{"compound": "TiGaF6", "space_group": "R-3, rhombohedral", "method": "GGA-PBEsol", "volume [Å³/atom]": 12.7}
{"compound": "Sc2Cu2S5", "space_group": "P42/m, tetragonal", "method": "HSE06 hybrid DFT", "volume [Å³/atom]": 18.6}
{"compound": "silica (SiO2)", "space_group": "P212121, orthorhombic", "method": "r2SCAN meta-GGA", "volume [Å³/atom]": 14.4, "observed": "SiO2 (P3221): volume = 12.57 Å³/atom (diffraction)"}
{"compound": "CsBiSSe", "space_group": "R3m, rhombohedral", "method": "PET-OMat-S (machine-learned potential)", "volume [Å³/atom]": 33.1}
{"compound": "Ca5Bi2O2", "space_group": "P4/mmm, tetragonal", "method": "BLYP", "volume [Å³/atom]": 25.3}
{"compound": "WSn2S4Se2", "space_group": "P3m1, trigonal", "method": "BEEF-vdW", "volume [Å³/atom]": 24.7}
{"compound": "ScPtAg2", "space_group": "P4/mmm, tetragonal", "method": "HSE06 hybrid DFT", "volume [Å³/atom]": 17.6}
{"compound": "Mn2HfTeO8", "space_group": "Cmmm, orthorhombic", "system": "spin-restricted", "method": "GGA-PBEsol", "volume [Å³/atom]": 10.8}